DFT results

Q: What does PBEsol give for rutile-type silicon(IV) oxide (under uniaxial strain of -1.2% in the [110] direction)?
A: The a-axis lattice constant is 4.167 Å, the c is 2.693 Å, the density ρ is 4.268 g/cm³, the average nearest-neighbour interatomic distance is 1.769 Å, the minimum first-shell distance around Si is 1.765 Å and the longest Si bond length in the first coordination shell is 1.810 Å.
In the lab, unstrained SiO2 (P42/mnm) shows a = 4.179, c = 2.665 Å (powder). In the lab, unstrained SiO2 (stishovite, P42/mnm) shows a density of 4.3 g/cm³ (approximate value).

Task: estimate the PBEsol result for 3C-SiC (F-43m) (+4.5% uniaxial strain along [111]).
Answer: a-axis lattice constant 4.412 Å, density ρ 3.105 g/cm³, average nearest-neighbour interatomic distance 1.896 Å, minimum first-shell distance around Si 1.896 Å, longest Si bond length in the first coordination shell 1.954 Å and mean ε_trans -0.352 %
As measured, unstrained SiC (fcc, F-43m) has a = 4.35 Å. As measured, unstrained SiC (β, F-43m) has a density of 3.2 g/cm³ (powder).

Task: estimate the PBEsol result for GaAlSb2 (R3m).
Answer: a-axis lattice constant 4.344 Å, c 21.28 Å, density ρ 4.873 g/cm³ and average nearest-neighbour interatomic distance 2.655 Å

Task: estimate the PBEsol result for the Sr-Ga compound SrGa4 (Fmmm).
Answer: a-axis lattice constant 6.214 Å, b 6.231 Å, c 10.62 Å, density ρ 5.922 g/cm³, average nearest-neighbour interatomic distance 2.711 Å and average distance from Sr to its 16 nearest neighbors 3.399 Å

Q: What does PBEsol give for Ba2LaTaO6 (R-3)?
A: The a-axis lattice constant is 6.123 Å, the c is 14.66 Å, the density ρ is 7.229 g/cm³ and the average nearest-neighbour interatomic distance is 2.173 Å.

Q: What does PBEsol give for delafossite silver indium oxide (R-3m) ((0001) in-plane biaxial strain of +0.5%)?
A: The a-axis lattice constant is 3.291 Å, the c is 18.78 Å, the density ρ is 7.203 g/cm³, the average nearest-neighbour interatomic distance is 2.093 Å, the minimum first-shell distance around Ag is 2.065 Å and the longest Ag bond length in the first coordination shell is 2.065 Å.
In experiments on unstrained AgInO2 (3-layer polytype, R-3m), a = 3.277, c = 18.887 Å (powder XRD).

Task: estimate the PBEsol result for W (Im-3m).
Answer: a-axis lattice constant 3.154 Å, density ρ 19.45 g/cm³, average nearest-neighbour interatomic distance 2.732 Å, minimum first-shell distance around W 2.732 Å and longest W bond length in the first coordination shell 2.732 Å
Measurements on it find a = 3.159 Å (bcc) and a density of 19.3 g/cm³ (cubic).

Task: estimate the PBEsol result for the Ni-Cu-Sn compound Ni3Cu3Sn2 (P-6m2).
Answer: a-axis lattice constant 5.342 Å, c 4.221 Å, density ρ 9.617 g/cm³ and average nearest-neighbour interatomic distance 2.560 Å